Calculated properties

crystal & space group & system & method & remark & formation energy [eV/atom] & observed \\
\hline
MgAgZn2Te4 & Ama2 & - & vdW-DF-cx & doubtful: it includes the strain energy of another functional's geometry & -0.33 & - \\
Pd$_{2}$Ga & C2/m, no. 12 & - & PET-OMat-S (machine-learned potential) & - & -0.58 & Pd2Ga (Pnma): formation enthalpy = -193.2 kJ/mol (powder, direct synthesis calorimetry) \\
Hf$_{4}$NbN$_{4}$ & I4/m, no. 87 & - & MACE-MPA-0 (machine-learned potential) & - & -1.56 & - \\
HfRu6Sn & P4/mmm & - & r2SCAN & - & 0.03 & - \\
CoPtGeSi$_{3}$ & R3m, no. 160 & - & rVV10 & doubtful: it includes the strain energy of another functional's geometry & -0.25 & - \\
CsHgTlCl$_{6}$ & P312, no. 149 & - & r2SCAN+SOC & doubtful: it includes the strain energy of another functional's geometry & -1.15 & - \\
VHf2TaSi4 & Pmmm & - & r2SCAN & - & -0.30 & - \\
SrAgTeCl & P4/nmm, no. 129 & - & PBEsol & - & -1.39 & - \\
SnGeP$_{2}$ & I$\bar{4}$2d, no. 122 & - & PBEsol & - & 0.13 & - \\
LiNi$_{2}$As$_{2}$ & I4/mmm, no. 139 & - & rSCAN & doubtful: it includes the strain energy of another functional's geometry & -0.42 & - \\
TiAg4Cu5 & P3m1 & - & r2SCAN & - & 0.13 & - \\
Mn4Pd4Pt5 & I4/m & - & vdW-DF & doubtful: it includes the strain energy of another functional's geometry & -0.27 & - \\
HgZnSi$_{2}$O$_{6}$ & P3m1, no. 156 & - & HSE06 & doubtful: it includes the strain energy of another functional's geometry & -1.43 & - \\
PbHg$_{4}$S$_{3}$Se$_{2}$ & Imm2, no. 44 & - & PET-MAD-S 1.6 (machine-learned potential) & - & -0.26 & - \\
VPdS$_{2}$ & P$\bar{6}$m2, no. 187 & - & r2SCAN & - & -0.84 & - \\
MgFe$_{2}$B$_{2}$ & I4/mmm, no. 139 & - & LDA & - & -0.27 & - \\
RhGe$_{4}$ & P3$_{1}$21, no. 152 & - & PBEsol & - & -0.25 & - \\
TaNb$_{3}$C$_{2}$N$_{2}$ & P3m1, no. 156 & - & r2SCAN+rVV10 & - & -0.86 & - \\
Rb$_{3}$K$_{3}$Cd$_{6}$AsP$_{5}$ & P31m, no. 157 & - & r2SCAN & - & -0.47 & - \\
Nb3TaCo4 & P4/mmm & - & MS-PBEl & doubtful: it includes the strain energy of another functional's geometry & -0.24 & - \\
V$_{2}$Ir & I4/mmm, no. 139 & - & rMS-RPBEl & - & -0.41 & - \\
Sc$_{4}$CuAuAg$_{6}$ & I4mm, no. 107 & - & HSE06 & - & -0.38 & - \\
TiRuPd$_{2}$Si$_{5}$ & P3m1, no. 156 & - & WC & doubtful: it includes the strain energy of another functional's geometry & -0.39 & - \\
Zr$_{3}$RuZn$_{2}$ & I4/mmm, no. 139 & I4/mmm configuration, 56% heteroatomic pairs & HSE06 & doubtful: it includes the strain energy of another functional's geometry & -0.44 & - \\